compound	space group	system	theory	remark	highest zone-center phonon frequency [cm-1]	measured
trigonal Hf2TiSi3	P-3m1	-	PBEsol	without LO-TO splitting	395	-
Cu2O	Pn-3m	+0.5% uniaxial strain along [001]	rigid-ion Morse (force field)	without LO-TO splitting	710	unstrained Cu2O (cuprite, Pn-3m): highest zone-centre phonon 605 cm⁻¹ (single crystal, infrared reflectance with Kramers-Kronig transformation)
tetragonal CdZn2SSe2	I-4m2	-	PBEsol	without LO-TO splitting	284	-
cubic perovskite CsCaBr3	-	-	PBEsol	without LO-TO splitting	208	-
B2 TiTc	-	-	PBEsol	without LO-TO splitting	274	-
tetragonal AlCoCu2	P4mm	-	PBEsol	without LO-TO splitting	339	-
zinc-blende ZnS	F-43m	at 1.5 GPa	PBEsol	without LO-TO splitting	289	ZnS (F-43m) at ambient pressure: highest zone-centre phonon 276.9 cm⁻¹ (inelastic neutron scattering at room temperature)
LiF	Fm-3m	at 3 GPa	PBEsol	without LO-TO splitting	338	LiF (Fm-3m) at ambient pressure: highest zone-centre phonon 305.2 cm⁻¹
monoclinic AuCuAl2	P2/m	-	LDA	without LO-TO splitting	379	-
Ag3Cu3Sn2	P-6m2	-	PBEsol	without LO-TO splitting	193	-
trigonal AgCuAl2	P3m1	-	r2SCAN	without LO-TO splitting	342	-
tetragonal InGa2AlAs4	I-42m	-	PET-OMAD-S (machine-learned potential)	without LO-TO splitting	353	-
rutile GeO2	P42/mnm	-2.4% biaxial strain in the (001) plane	PBE	without LO-TO splitting	804	unstrained GeO2 (rutile-type, P42/mnm): highest zone-centre phonon 873 cm⁻¹ (300 K, micro-Raman spectroscopy)
B20 PtAl	-	-	PBEsol	without LO-TO splitting	346	-
trigonal InAlN2	P3m1	-	PBEsol	without LO-TO splitting	707	-
YAs	Fm-3m	on the lattice of ScAs	PBEsol	without LO-TO splitting	261	-
B2 MgAg	-	-	PET-MAD-S 1.6 (machine-learned potential)	without LO-TO splitting	206	-
layered LiRhO2	R-3m	-	PBE	without LO-TO splitting	492	-
pyrite-type RuS2	-	-	PET-OMAD-S (machine-learned potential)	without LO-TO splitting	421	-
cubic SrCl2	-	(001)-plane biaxial strain: +3%, cell clamped out of plane	PET-OMat-S (machine-learned potential)	without LO-TO splitting	165	-
half-Heusler TaRuSb	-	at the lattice parameters of ZrRuSb	LDA	without LO-TO splitting	208	-
hexagonal NbGa2	P6/mmm	-	PBEsol	without LO-TO splitting	217	-
α-LiAlO2	R-3m	-1.5% uniaxial strain along [0001]	PBEsol	without LO-TO splitting	716	-
hexagonal CaYGeH	P-6m2	-	PBEsol	without LO-TO splitting	1209	-